ordered AlAs0.8Sb0.2 [I-4m2] / PBE+D3(BJ) / atomic volume 24.0 A^3/atom
VTi2Zr2N5 [R3m], +3% [11-20]/[0001] shear strain / PBEsol / density of states within about 0.2 eV of the Fermi energy 0.471 states/eV per atom / E_strained − E_unstrained 5.910 meV atom⁻¹ / shearing stress (τ) 6.265 GPa
LuSbAs [C2] / SevenNet-0 (machine-learned potential) / atomic volume 24.3 A^3/atom
Cu3TeS3Cl [R3m], (11-20) in-plane biaxial strain of +1% / SevenNet-0 (machine-learned potential) / atomic volume 20.7 A^3/atom; vs observed: unstrained Cu3TeS3Cl (R3m): volume 20.25 Å³/atom (diffraction)
Ba3ZrTi2O9 [P4mm], +1.5% biaxial strain in the (001) plane / rigid-ion Morse (force field) (remark: doubtful) / E_strained − E_unstrained 5.348 meV atom⁻¹ / average of the two in-plane principal stresses (tension taken as positive) 4.089 GPa
Ta3HfO8 [C2/m] / r2SCAN / theoretical band gap 0.00 eV
SnInMn6 [P-6m2] / PBE (remark: not the ground state) / atomic volume 14.0 A^3/atom
HfWNbC3 [P-3m1], at 15 GPa / PBE / atomic volume 10.9 A^3/atom
rock salt lanthanum monoantimonide [Fm-3m], under 2 GPa / AM05 / atomic volume 32.6 A^3/atom; vs observed: LaSb (Fm-3m) at ambient pressure: volume 34.35 Å³/atom (diffraction)
ZnCs2SeSO6 [R3m] / PBEsol / atomic volume 16.8 A^3/atom
CdZrO2Br2 [P4mm] / PET-OMat-S+D3(BJ) (machine-learned potential) / atomic volume 18.8 A^3/atom
MnMgSe2 [P-4m2], under 1 GPa / PBE / total magnetic moment per atom 0.00 μB per atom
metallic silver (Ag) / optB88-vdW (remark: doubtful) / total-energy difference E − E_R-3m 2.06 meV atom⁻¹
SnZr3Hf4 [Pmm2], uniaxial [010] strain of -1.5% / MACE-MPA-0 (machine-learned potential) / E_strained − E_unstrained 2.146 meV atom⁻¹ / uniaxial stress (+ tensile, − compressive) -2.059 GPa
MnAuCs2Cl6 [P-3m1], under 8 GPa / PET-OMat-S (machine-learned potential) / atomic volume 23.0 A^3/atom
Hf3TiN4 [R-3m], +2% biaxial strain in the (0001) plane / optB88-vdW / atomic volume 11.6 A^3/atom